r²SCAN+SOC gives ScAs3Se2Te4 in R3m (remark: doubtful: it includes the strain energy of another functional's geometry) an enthalpy of formation of -0.41 eV atom⁻¹.
DFT-PBEsol gives MgCd2Zn3S6 in P3m1 an enthalpy of formation of -0.84 eV atom⁻¹.
mBEEF predicts that Mn₄TaTi in F4̄3m (remark: doubtful) has an enthalpy of formation of 0.03 eV atom⁻¹.
DFT-r2SCAN gives CdO₂Rb₂ in Ibam an enthalpy of formation of -1.23 eV atom⁻¹.
DFT-PBEsol gives BiInO₃ in Pnma an enthalpy of formation of -1.42 eV atom⁻¹.
DFT-PBEsol gives In₂S₂Se in Immm an enthalpy of formation of -0.48 eV atom⁻¹.
DFT-HSE06 gives Al₂Hf₃W in P3̄m1 (remark: doubtful: it includes the strain energy of another functional's geometry) an enthalpy of formation of -0.33 eV atom⁻¹.
rVV10 gives Ag₂Cl₆Hf in P3̄1m an enthalpy of formation of -1.38 eV atom⁻¹.
rSCAN gives VRh2Ga in Fm-3m an enthalpy of formation of -0.58 eV atom⁻¹.
PET-MAD-S 1.6 (machine-learned potential) predicts that CdCl₃Rb in P6₃/mmc has an enthalpy of formation of -1.75 eV atom⁻¹. Experimentally, CdCl3Rb (Pnma) has a formation enthalpy of -856.3 kJ/mol (by solution calorimetry).
optB86b-vdW predicts that Ga₃Ti₄ in P6/mmm has an enthalpy of formation of -0.45 eV atom⁻¹.
PET-OMat-S+D3(BJ) (machine-learned potential) gives Hg₆S₅Se in C222 an enthalpy of formation of -0.19 eV atom⁻¹.